Calculated properties

HSE gives TmBiO<sub>3</sub> (C2/c) (remark: 4f levels left out) a calculated least direct gap of 4.42 eV and a calculated band gap with spin-orbit coupling of 4.06 eV. r2SCAN+rVV10 predicts that CsAu<sub>3</sub>Ga<sub>4</sub> (P4/mmm) has a highest plasma frequency of any direction of 6.23 eV and a difference between the highest and the lowest plasma frequency of 4.24 eV. r2SCAN with the gap of HSE06, with independent particles predicts that Hf<sub>3</sub>Ni<sub>3</sub>AlGeAs (C222<sub>1</sub>) has a film's extinction coefficient k at 365 nm of 2.47 and a film's refractive index n at 365 nm of 4.02. r²SCAN gives LiMoN2 (P63/mmc) a volume of 10 Å³/atom. r2SCAN+U predicts that Cu<sub>2</sub>Pd<sub>2</sub>O<sub>3</sub> (I4<sub>1</sub>/amd) has a volume of 13 Å³/atom. r²SCAN gives the (103) MgAl<sub>3</sub> surface (P4/mmm) a surface energy of 0.9 J/m2. HSE06+D3 predicts that tin(II) fluoroborate (C2) has a magnetic moment of 0.0 μB/atom. GGA-PBEsol predicts that orthorhombic ε-gallium sesquioxide has a shear modulus of 70 GPa and a Young's modulus of 187 GPa. Measurements on Ga2O3 (C2/m) find a shear modulus of 79.9 GPa (single crystal, resonant ultrasound spectroscopy). Measurements on Ga2O3 (Pna21) find a Young's modulus of 256.1 GPa (film, (001) face, nanoindentation). r²SCAN predicts that Sc<sub>3</sub>SeS<sub>2</sub> (Fddd) has a bulk modulus of 98 GPa. r²SCAN gives B<sub>4</sub>As<sub>3</sub>P (I-42m) a calculated band gap of 1.4 eV. Boltzmann equation in PBEsol predicts that Rb2GaAlSn4 (Cc) (temperature: 300) has a mean lattice thermal conductivity at 300 K by the Boltzmann equation in PBEsol of 0.50 W/(m K), a lattice thermal conductivity in its worst direction at 300 K by the Boltzmann equation in PBEsol of 0.35 W/(m K), a ratio of the best direction's lattice thermal conductivity to the worst's at 300 K by the Boltzmann equation in PBEsol of 1.67, a mean width of the phonons, as a share of their frequency, at 300 K by the Boltzmann equation in PBEsol of 4.69 % and a share of the lattice thermal conductivity that is tunnelling between modes at 300 K by the Boltzmann equation in PBEsol of 28.44 %. r²SCAN predicts that the (100) Fe<sub>8</sub>OsBe<sub>6</sub>Si<sub>9</sub> surface (Cmmm) (without spin polarization) has a surface energy of 2.0 J/m2. TASK gives LaGa<sub>2</sub>N<sub>3</sub> (Cmc2<sub>1</sub>) a calculated excess of the least direct gap over the band gap in TASK of 0.22 eV. Boltzmann equation in PET-MAD, on a structure that the potential relaxed and DFT didn't gives Cs<sub>2</sub>MgSnTe<sub>4</sub> (I-42m) (temperature: 300) a share of the lattice thermal conductivity that is tunnelling between modes at 300 K by the Boltzmann equation in a learned potential of 7.54 %, a share of the heat-carrying phonons' scattering that is by four-phonon collisions at 300 K by the Boltzmann equation in a learned potential of 13.1 %, a free path beyond which half of the heat is carried at 300 K by the Boltzmann equation in a learned potential of 9.9 nm, a lattice thermal conductivity along a at 300 K by the Boltzmann equation in a learned potential of 0.56 W/(m K), a lattice thermal conductivity along b at 300 K by the Boltzmann equation in a learned potential of 0.56 W/(m K) and a lattice thermal conductivity along c at 300 K by the Boltzmann equation in a learned potential of 1.34 W/(m K). r2SCAN+rVV10 gives NaBC (P6<sub>3</sub>/mmc) a bulk modulus of 145 GPa. r²SCAN predicts that Sr18PdTi6Ge2O36 (Fmmm) has a formation energy of -3.1 eV/atom.